DFT results

Calculations on Ag2Mg in Immm (under uniaxial strain of -1.5% in the [001] direction) with DFT (LDA) yield a theoretical E_g of 0.00 eV. With r2SCAN+D3(BJ), we obtain for W4S3Se4Te in P3m1 (at 1 GPa) a lattice parameter a of 3.264 Å, a unit-cell parameter c of 25.58 Å, a density ρ of 8.971 g/cm^3, a mean nearest-neighbour (NN) spacing of 2.494 Å, a smallest first-neighbour distance of selenium of 2.515 Å and a longest Se bond length in the first coordination shell of 2.529 Å. With DFT-PBEsol, we obtain for SiTi in Cmmm (-3.6% axial strain along [001] at fixed cross-section) a frequency of the lowest Γ-point optical mode (negative values denote imaginary frequencies) of 168.0 cm-1. Calculations on PbTiO3 in Amm2 with DFT-PBE yield a longest Ti bond length in the first coordination shell of 1.983 Å. Calculations on ordered In0.75Ga0.25P in I-43m with PET-MAD-S 1.6 (machine-learned potential) yield a heat of formation of 0.13 eV/atom. With PBE0, we obtain for ordered In0.5Sc0.5N in P3m1 (lattice parameters set to InGaN2 values) a theoretical E_g of 3.55 eV. Calculations on Co2Nb3O12Rb3 in P-62m with DFT (r2SCAN) yield a largest atomic spin magnetic moment of 2.790 μ_B. With DFT-PBE, we obtain for AgInOS in P3m1 (at p = 4 GPa) a theoretical E_g of 0.00 eV. With MACE-MPA-0 (machine-learned potential), we obtain for C2MnO6Zn in R-3 an incompressibility of 108 GPa. With DFT-PBEsol, we obtain for O2Ti in P6222 (biaxially strained by -4.5% in the (11-20) plane) a volume of 19.0 Å3/atom. In the lab, unstrained O2Ti (P42/mnm) shows a volume of 10.39 Å³/atom (300 K, diffraction). With GFN1-xTB (tight binding), we obtain for Al2GaInP4 in R3m ((0001) plane strained biaxially by -3%, remaining dimensions unchanged) a frequency of the lowest Γ-point optical mode (negative values denote imaginary frequencies) of 36.57 cm-1. Calculations on CuAu-ordered Ga0.5Al0.5N in P-4m2 with DFT (r2SCAN) (remark: doubtful: it includes the strain energy of another functional's geometry) yield an energy difference ΔE with respect to the Cm phase of 10.64 meV per atom. With SevenNet-l3i5 (machine-learned potential), we obtain for AgPbAs in P42/mmc (at 6 GPa) a frequency of the lowest Γ-point optical mode (negative values denote imaginary frequencies) of -54.40 cm-1. With DFT (LDA), we obtain for BSc3Sn in Pm-3m (lattice parameters set to Sc3BPb values) a longitudinal wave velocity of the polycrystalline aggregate of 6.396 km s⁻¹, a transverse elastic wave velocity in the polycrystal of 4.024 km s⁻¹ and a Debye temperature derived from elastic moduli of 493.5 K. With HSE06@PBE, we obtain for a 2D sheet of MoSe2 (lattice parameters set to MoS2 values) a theoretical smallest valence-to-conduction band gap at the same k-point of 2.583 eV. With DFT-PBE, we obtain for Sr2AlSbO6 in Fm-3m a theoretical E_g of 1.85 eV.